Simulation summary

Hf₂In₂Ba₅O₁₁F₂ (space group #139)
functional: r²SCAN
formation energy per atom: -3.18 eV atom⁻¹

In₂Be₁₅Mg₇Te₂₄ (space group #1), carriers: both
functional: HSE06 without spin-orbit coupling, at 300 K
m*_DOS (electrons, HSE06, no SOC): 1.46 m_e
hole density-of-states effective mass (HSE06, no SOC): 0.74 m_e

PtGeAs (110) surface (space group #198)
functional: r²SCAN
work function Φ: 4.86 eV

Ba4Mn4MoO3(PO4)(P2O7)3 (space group P1)
functional: r²SCAN+U
shear modulus of elasticity: 24 GPa
Young's modulus (Y): 63 GPa

Ag3SBr (space group C2), no spin
functional: r²SCANh
computed E_gap: 1.51 eV
experimental value: Ag3SBr (cubic anti-perovskite, Pm-3m): band gap 0.97 eV (film, photothermal deflection spectroscopy)

AlInO₂ (0001) surface (space group #166)
functional: r²SCAN+rVV10
work function Φ: 3.93 eV

Ga₂Hf (001) surface (space group #141)
functional: r²SCAN
surface formation energy: 1.41 J/m²

Zr₅Bi₂O₁₃ (space group #14)
functional: r²SCAN
signed distance to the hull of all other phases (positive above): 33 meV/atom

Mn3Pd5CuPb (space group P4/mmm)
functional: r²SCAN
maximum magnetic moment on an individual atom: 4.12 Bohr magnetons
magnetisation μ0M: 0.00 T
spin polarization ratio at the Fermi energy (absolute value): 2 %
FM stabilisation energy against the most favourable competing order: -158 meV per magnetic atom

Co8Si15As (space group F-43m), no spin
functional: r²SCAN
formation energy per atom: -0.37 eV atom⁻¹

NbCrSe₅ (100) surface (space group #11)
functional: r²SCAN+rVV10
surface formation energy: 0.23 J/m²

Bi₃La₅O₁₂ (space group #19)
functional: r²SCAN+U
incompressibility: 72 GPa